Sc3RuC4 (C2/m): theory against experiment

Volume
- experiment: 11.50 Å³/atom (293 K, diffraction)
- calculated, PBE: 11.62 Å³/atom
- calculated, r2SCAN: 11.53 Å³/atom